We ran PET-OMat-S (machine-learned potential) on Cd<sub>4</sub>S<sub>3</sub>Se [Amm2, no. 38] (+3% uniaxial strain along [010]) and found that its average volume per atom is 27.3 Å³ per atom. When SrCaRu<sub>2</sub>O<sub>6</sub> [I-42m, no. 121] (+2% biaxial strain in the (001) plane) is calculated with GGA-PBEsol, the average volume per atom is 11.7 Å³ per atom. We ran PBE+D3(BJ) on TiZrSe<sub>3</sub>Te [P2<sub>1</sub>/m, no. 11] (on the lattice of HfZrSe3Te) and found that its ⟨d<sub>NN</sub>⟩ is 2.649 Å and its mean bond length between the Ti site and its 6 nearest neighbours is 2.688 Å. We ran PBE+D3(BJ) on a 2D sheet of ZnSnO<sub>2</sub> and found that its E<sub>form</sub> is -1.08 eV/atom. Experimentally, CoHf (Pm-3m) has a volume of 15.84 Å³/atom (diffraction). When B2 CoHf [Pm-3m] is calculated with SCAN, the average volume per atom is 15.5 Å³ per atom. When monoclinic NiWO<sub>4</sub> (+3% uniaxial strain along [100]) is calculated with GGA-PBEsol (remark: not the ground state), the lowest q = 0 optical phonon frequency ν<sub>opt</sub> (minus sign if imaginary) is 96.34 1/cm. When LuCuNI [P3m1, no. 156] is calculated with GGA-PBEsol, the hole effective mass m<sub>h</sub>* harmonically averaged over directions is 0.506 m_e. We ran GGA-PBE on SiMo<sub>4</sub>Ge<sub>7</sub> [Pm, no. 6] (-0.5% biaxial strain in the (001) plane) and found that its average volume per atom is 15.7 Å³ per atom. When Ga<sub>2</sub>PAs [Cm, no. 8] (-0.8% uniaxial strain along [001]) is calculated with GGA-PBEsol, the lattice parameter a is 14.59 Å, the b-axis length is 3.917 Å, the lattice parameter c is 9.265 Å, the crystal density is 4.796 g cm⁻³, the ⟨d<sub>NN</sub>⟩ is 2.374 Å and the smallest first-neighbour distance of gallium is 2.343 Å. When Hf<sub>2</sub>Nb<sub>2</sub>TiC<sub>5</sub> [I4mm, no. 107] (at 6 GPa) is calculated with SCAN, the near-Fermi-level density of states (DOS, window half-width ≈ 0.2 eV) is 0.254 states/eV per atom. When Hf<sub>2</sub>Se<sub>3</sub>Te [P-3m1, no. 164] is calculated with r2SCAN+D3(BJ), the average volume per atom is 26.3 Å³ per atom. We ran rev-vdW-DF2 on PbSi7C4Ge4 [P3m1] and found that its crystal density is 4.868 g cm⁻³, its ⟨d<sub>NN</sub>⟩ is 2.191 Å, its lattice parameter a is 3.073 Å, its lattice parameter c is 30.96 Å and its mean bond length between the Pb site and its 10 nearest neighbours is 3.147 Å. When RhCuAl<sub>4</sub> [Cmmm, no. 65] is calculated with revPBE, the near-Fermi-level density of states (DOS, window half-width ≈ 0.2 eV) is 0.402 states/eV per atom. We ran GLLB-SC on tetragonal PbTiO<sub>3</sub> (remark: doubtful) and found that its electron effective mass m* is 1.30 m_e. When Pb<sub>2</sub>SSe [P4/mmm, no. 123] (+1% uniaxial strain along [001]) is calculated with BLYP (remark: without LO-TO splitting), the maximum zone-center phonon frequency (no LO-TO splitting) is 86 1/cm. When a 2D sheet of YLuCl<sub>6</sub> is calculated with r²SCAN, the calculated VBM–CBM gap is 5.67 eV.